Calculated properties

When Mg₂C [No. 225] is calculated with vdW-DF3-opt1 (remark: without LO-TO splitting), the ω_max(Γ) is 407 cm⁻¹. When Cs₄TlI₄Cl [No. 79] (+1.6% uniaxial strain along [100]) is calculated with DFT-HSE06 (remark: without LO-TO splitting), the ω_max(Γ) is 102 cm⁻¹. When Ta2Zr2MoP5 [P-6m2] is calculated with DFT-PBEsol, the elastic stiffness c33 is 380.0 GPa, the elastic stiffness c44 is 160.4 GPa, the Hill-averaged Poisson ratio is 0.260, the polycrystalline longitudinal sound velocity is 6.266 km/s, the polycrystalline shear wave velocity is 3.570 km/s and the elastic-constant Debye temperature TD is 466.7 K. When AuNO₃ [No. 167] is calculated with SevenNet-l3i5 (machine-learned potential), the volume is 15.4 Å³ per atom. When Hf₄AsGeN₂ [No. 187] is calculated with DFT-HSE06 (remark: doubtful: it includes the strain energy of another functional's geometry), the enthalpy of formation is -1.23 eV/atom. When BaCaCu₄Si₄ [No. 65] is calculated with DFT-PBEsol, the density of states within about 0.2 eV of the Fermi energy is 0.379 states/eV per atom, the Hill shear modulus is 50.47 GPa, the Young's modulus (Voigt–Reuss–Hill average) is 128.3 GPa, the Hill-averaged Poisson ratio is 0.271, the polycrystalline longitudinal sound velocity is 5.499 km/s and the polycrystalline shear wave velocity is 3.084 km/s. When ZrTi2Se6 [R-3] (+3% biaxial strain in the (0001) plane) is calculated with rVV10, the volume is 24.6 Å³ per atom. When HfNi₂Si₂ [No. 139] is calculated with PET-OMAD-S (machine-learned potential) (remark: without LO-TO splitting), the ω_max(Γ) is 522 cm⁻¹. We ran DFT-HSE06 on Ti₂PtNiAl₂ [No. 187] and found that its calculated bandgap is 0.00 eV. We ran DFT (LDA) on V3Ru [Fm-3m] and found that its density of states within about 0.2 eV of the Fermi energy is 0.538 states/eV per atom and its mean magnitude of the group velocity on the Fermi surface is 5.153 10⁵ m/s. When SrLa2Se2F4 [I4/mmm] is calculated with SevenNet-0+D3(BJ) (machine-learned potential) (remark: without LO-TO splitting), the ω_max(Γ) is 333 cm⁻¹. When B₂S₂Te₉ [No. 5] is calculated with r²SCAN+D4, the enthalpy of formation is 0.22 eV/atom. We ran BEEF-vdW on Zr₂SSe₃ [No. 164] (remark: without LO-TO splitting) and found that its ω_max(Γ) is 298 cm⁻¹. We ran DFT-PBEsol on MnFePt₂ [No. 119] (remark: without LO-TO splitting) and found that its ω_max(Γ) is 225 cm⁻¹. We ran DFT-PBEsol on CdHgZnTe₃ [No. 44] and found that its enthalpy of formation is -0.30 eV/atom. We ran PET-OMat-S (machine-learned potential) on AlHfZn [No. 107] and found that its enthalpy of formation is -0.22 eV/atom. When Nb₂W₂CN [No. 119] is calculated with WC (remark: doubtful: it includes the strain energy of another functional's geometry), the enthalpy of formation is -0.56 eV/atom. When SrRhZnAl₂ [No. 107] is calculated with HSEsol, the volume is 19.7 Å³ per atom. We ran r²SCAN+SOC on NbAuAl₂ [No. 123] (+2% biaxial strain in the (100) plane) and found that its density of states within about 0.2 eV of the Fermi energy is 0.328 states/eV per atom, its mean magnitude of the group velocity on the Fermi surface is 4.803 10⁵ m/s, its elastic strain energy is 8.719 meV atom⁻¹ and its mean in-plane normal stress in the tension-positive convention is 4.273 GPa. When ScAlN₂ [No. 115] (+1% biaxial strain in the (001) plane) is calculated with DFT-r2SCAN, the volume is 12.5 Å³ per atom. We ran SOGGA on B₂AsSb [No. 160] (-1.5% uniaxial strain along [1-100]) and found that its elastic strain energy is 2.746 meV atom⁻¹ and its tension-positive uniaxial stress is -3.731 GPa. We ran DFT-r2SCAN on monoclinic Ga2S3 [Cc] and found that its volume is 21.9 Å³ per atom. In the lab, it shows a volume of 21.34 Å³/atom (294 K, diffraction). When KBiO₂ [No. 15] is calculated with DFT-r2SCAN, the calculated bandgap is 2.15 eV. We ran LC-ωPBE on NaSnAs [P3m1] and found that its calculated smallest valence-to-conduction band gap at the same k-point is 5.428 eV. In the lab, NaSnAs (P63mc) shows a smallest direct gap of 0.76 eV (powder, diffuse reflectance).